Simulation summary

Ca5PdCu4 (P4/mmm) by GGA-PBEsol → C33 69.16 GPa, C44 25.07 GPa, polycrystalline Poisson's ratio ν (Hill average) 0.287, speed of sound (longitudinal, polycrystalline) 4.133 km s⁻¹, transverse elastic wave velocity in the polycrystal 2.259 km s⁻¹, Θ_D (elastic) 270.8 K
Nb7Mo (I4/mmm) by GGA-PBEsol → C33 281.4 GPa, C44 16.91 GPa, polycrystalline Poisson's ratio ν (Hill average) 0.434
CoTi₃Hf₃Sb₂ (P6̄2m, No. 189) by SG4 → C33 195.7 GPa, C44 80.77 GPa, polycrystalline Poisson's ratio ν (Hill average) 0.275, speed of sound (longitudinal, polycrystalline) 4.831 km s⁻¹, transverse elastic wave velocity in the polycrystal 2.692 km s⁻¹, Θ_D (elastic) 337.1 K
Mn2C (P63/mmc) by HISS → C33 821.1 GPa, C44 232.9 GPa, polycrystalline Poisson's ratio ν (Hill average) 0.223, speed of sound (longitudinal, polycrystalline) 9.080 km s⁻¹, transverse elastic wave velocity in the polycrystal 5.421 km s⁻¹, Θ_D (elastic) 881.2 K
La4Al2O (I4/mmm), on the lattice of La4In2O by GGA-PBEsol → C33 53.63 GPa, C44 9.72 GPa, polycrystalline Poisson's ratio ν (Hill average) 0.327, speed of sound (longitudinal, polycrystalline) 3.713 km s⁻¹, transverse elastic wave velocity in the polycrystal 1.883 km s⁻¹, Θ_D (elastic) 205.1 K
MoB₃ (R3̄m, No. 166) by GGA-PBEsol → C33 436.9 GPa, C44 257.7 GPa, polycrystalline Poisson's ratio ν (Hill average) 0.179, speed of sound (longitudinal, polycrystalline) 10.01 km s⁻¹, transverse elastic wave velocity in the polycrystal 6.257 km s⁻¹, Θ_D (elastic) 984.7 K
IrKTe₂ (P3̄m1, No. 164) by GAM → C33 51.28 GPa, C44 18.28 GPa, polycrystalline Poisson's ratio ν (Hill average) 0.255, speed of sound (longitudinal, polycrystalline) 3.264 km s⁻¹, transverse elastic wave velocity in the polycrystal 1.871 km s⁻¹, Θ_D (elastic) 200.0 K
Al₃Rh₂Fe (P4/mmm, No. 123) by GGA-PBEsol → C33 358.7 GPa, C44 128.9 GPa, polycrystalline Poisson's ratio ν (Hill average) 0.253, speed of sound (longitudinal, polycrystalline) 7.003 km s⁻¹, transverse elastic wave velocity in the polycrystal 4.029 km s⁻¹, Θ_D (elastic) 573.4 K
Pt₃Mn (P6₃/mmc, No. 194) by GGA-PBEsol → C33 368.2 GPa, C44 57.82 GPa, polycrystalline Poisson's ratio ν (Hill average) 0.341, speed of sound (longitudinal, polycrystalline) 4.353 km s⁻¹, transverse elastic wave velocity in the polycrystal 2.140 km s⁻¹, Θ_D (elastic) 292.8 K
In₃Ru (P4₂/mnm, No. 136) by r2SCAN meta-GGA → C33 121.9 GPa, C44 65.84 GPa, polycrystalline Poisson's ratio ν (Hill average) 0.261, speed of sound (longitudinal, polycrystalline) 4.492 km s⁻¹, transverse elastic wave velocity in the polycrystal 2.554 km s⁻¹, Θ_D (elastic) 299.5 K; vs measured: Debye temperature 258 K (single crystal, calorimetric, specific heat)
CaPdP (P63/mmc) by GGA-PBEsol → C33 99.35 GPa, C44 32.90 GPa, polycrystalline Poisson's ratio ν (Hill average) 0.309, speed of sound (longitudinal, polycrystalline) 5.279 km s⁻¹, transverse elastic wave velocity in the polycrystal 2.776 km s⁻¹, Θ_D (elastic) 343.6 K
OsRbCsO₄ (I4̄, No. 82) by GGA-PBEsol → C33 18.61 GPa, C44 2.01 GPa, polycrystalline Poisson's ratio ν (Hill average) 0.400, speed of sound (longitudinal, polycrystalline) 2.156 km s⁻¹, transverse elastic wave velocity in the polycrystal 0.882 km s⁻¹, Θ_D (elastic) 99.90 K
In₈CuCoNi₂ (P422, No. 89), in the Ni₂AgCuIn₈ lattice by r2SCAN meta-GGA → C33 68.01 GPa, polycrystalline Poisson's ratio ν (Hill average) 0.355, speed of sound (longitudinal, polycrystalline) 3.214 km s⁻¹, transverse elastic wave velocity in the polycrystal 1.522 km s⁻¹, Θ_D (elastic) 189.1 K
HfMo8 (I4/mmm) by GGA-PBEsol → C33 451.7 GPa, C44 97.31 GPa, polycrystalline Poisson's ratio ν (Hill average) 0.304, speed of sound (longitudinal, polycrystalline) 6.040 km s⁻¹, transverse elastic wave velocity in the polycrystal 3.206 km s⁻¹, Θ_D (elastic) 425.1 K
Ti2Au2AlIn (P-4m2) by HSE06 hybrid DFT → C33 179.6 GPa, C44 69.78 GPa, polycrystalline Poisson's ratio ν (Hill average) 0.308, speed of sound (longitudinal, polycrystalline) 4.744 km s⁻¹, transverse elastic wave velocity in the polycrystal 2.501 km s⁻¹, Θ_D (elastic) 309.2 K
WPt2Al4 (R-3m) by GGA-PBEsol → C33 286.2 GPa, C44 66.63 GPa, frequency of the highest optical mode at Γ in the computed cell 373.8 1/cm, polycrystalline Poisson's ratio ν (Hill average) 0.313, speed of sound (longitudinal, polycrystalline) 5.078 km s⁻¹, transverse elastic wave velocity in the polycrystal 2.650 km s⁻¹
LuCrRh6 (P4/mmm) by HSE06 hybrid DFT → C33 355.5 GPa, C44 146.9 GPa, polycrystalline Poisson's ratio ν (Hill average) 0.263, speed of sound (longitudinal, polycrystalline) 5.740 km s⁻¹, transverse elastic wave velocity in the polycrystal 3.256 km s⁻¹, Θ_D (elastic) 444.7 K
YB6 (Pm-3m) by r2SCAN meta-GGA → C33 481.5 GPa, C44 43.71 GPa, polycrystalline Poisson's ratio ν (Hill average) 0.284, speed of sound (longitudinal, polycrystalline) 8.968 km s⁻¹, transverse elastic wave velocity in the polycrystal 4.928 km s⁻¹, Θ_D (elastic) 765.1 K; vs measured: Debye temperature 922 K
CuNiZrSi₂ (I4̄m2, No. 119) by GGA-PBEsol → C33 291.0 GPa, C44 105.3 GPa, polycrystalline Poisson's ratio ν (Hill average) 0.276, speed of sound (longitudinal, polycrystalline) 6.737 km s⁻¹, transverse elastic wave velocity in the polycrystal 3.750 km s⁻¹, Θ_D (elastic) 519.8 K
AgMgRbTe₂ (I4̄m2, No. 119) by AM05 → C33 31.10 GPa, C44 6.50 GPa, polycrystalline Poisson's ratio ν (Hill average) 0.296, speed of sound (longitudinal, polycrystalline) 2.580 km s⁻¹, transverse elastic wave velocity in the polycrystal 1.388 km s⁻¹, Θ_D (elastic) 145.8 K
In₄Nb₂Ca (I4/mmm, No. 139) by HISS → C33 216.7 GPa, C44 60.41 GPa, polycrystalline Poisson's ratio ν (Hill average) 0.243, speed of sound (longitudinal, polycrystalline) 4.923 km s⁻¹, transverse elastic wave velocity in the polycrystal 2.869 km s⁻¹, Θ_D (elastic) 338.1 K
ZrCs₂ClBr₅ (I4mm, No. 107) by r2SCAN meta-GGA → C33 17.72 GPa, C44 7.78 GPa, polycrystalline Poisson's ratio ν (Hill average) 0.267, speed of sound (longitudinal, polycrystalline) 2.215 km s⁻¹, transverse elastic wave velocity in the polycrystal 1.249 km s⁻¹, Θ_D (elastic) 125.1 K
PtCo3Al4 (P4/mmm) by r2SCAN meta-GGA → C33 287.8 GPa, C44 129.7 GPa, polycrystalline Poisson's ratio ν (Hill average) 0.253, speed of sound (longitudinal, polycrystalline) 6.600 km s⁻¹, transverse elastic wave velocity in the polycrystal 3.793 km s⁻¹, Θ_D (elastic) 547.3 K
MgAuSb (P63mc) by r2SCAN meta-GGA → C33 112.5 GPa, C44 5.55 GPa, polycrystalline Poisson's ratio ν (Hill average) 0.389, speed of sound (longitudinal, polycrystalline) 3.159 km s⁻¹, transverse elastic wave velocity in the polycrystal 1.347 km s⁻¹, Θ_D (elastic) 160.2 K
Ga₂Mg₃O₆ (R3m, No. 160) by r2SCAN meta-GGA → C33 261.6 GPa, C44 55.24 GPa, polycrystalline Poisson's ratio ν (Hill average) 0.353, speed of sound (longitudinal, polycrystalline) 7.376 km s⁻¹, transverse elastic wave velocity in the polycrystal 3.517 km s⁻¹, Θ_D (elastic) 528.9 K
In₂MgS₄ (R3̄m, No. 166) by DFT-LDA → C33 64.52 GPa, C44 13.01 GPa, polycrystalline Poisson's ratio ν (Hill average) 0.315
LiPd₈ (I4/mmm, No. 139) by GGA-PBEsol → C33 225.3 GPa, C44 90.55 GPa, polycrystalline Poisson's ratio ν (Hill average) 0.340, speed of sound (longitudinal, polycrystalline) 4.845 km s⁻¹, transverse elastic wave velocity in the polycrystal 2.386 km s⁻¹, Θ_D (elastic) 329.0 K
Ni₁₂LaB₆ (R3̄m, No. 166) by GGA-PBEsol → C33 341.0 GPa, C44 110.9 GPa, polycrystalline Poisson's ratio ν (Hill average) 0.287, speed of sound (longitudinal, polycrystalline) 6.646 km s⁻¹, transverse elastic wave velocity in the polycrystal 3.634 km s⁻¹, Θ_D (elastic) 560.3 K
AgZrPd2 (P63/mmc) by optPBE-vdW → C33 203.7 GPa, C44 21.20 GPa, polycrystalline Poisson's ratio ν (Hill average) 0.394, speed of sound (longitudinal, polycrystalline) 4.329 km s⁻¹, transverse elastic wave velocity in the polycrystal 1.812 km s⁻¹, Θ_D (elastic) 231.0 K
In₃Ta₂ (P4/m, No. 83) by r2SCAN meta-GGA → C33 173.2 GPa, C44 61.54 GPa, polycrystalline Poisson's ratio ν (Hill average) 0.333, speed of sound (longitudinal, polycrystalline) 3.999 km s⁻¹, transverse elastic wave velocity in the polycrystal 2.002 km s⁻¹, Θ_D (elastic) 246.7 K
MoTa₃C₄ (R3̄m, No. 166) by r2SCAN meta-GGA → C33 574.8 GPa, C44 256.4 GPa, polycrystalline Poisson's ratio ν (Hill average) 0.237, speed of sound (longitudinal, polycrystalline) 6.937 km s⁻¹, transverse elastic wave velocity in the polycrystal 4.072 km s⁻¹, Θ_D (elastic) 605.7 K
Ga₂AuRh₂MnTi₂ (P4̄m2, No. 115) by HSE06 hybrid DFT → C33 253.7 GPa, C44 112.0 GPa, polycrystalline Poisson's ratio ν (Hill average) 0.333, speed of sound (longitudinal, polycrystalline) 5.412 km s⁻¹, transverse elastic wave velocity in the polycrystal 2.707 km s⁻¹, Θ_D (elastic) 374.0 K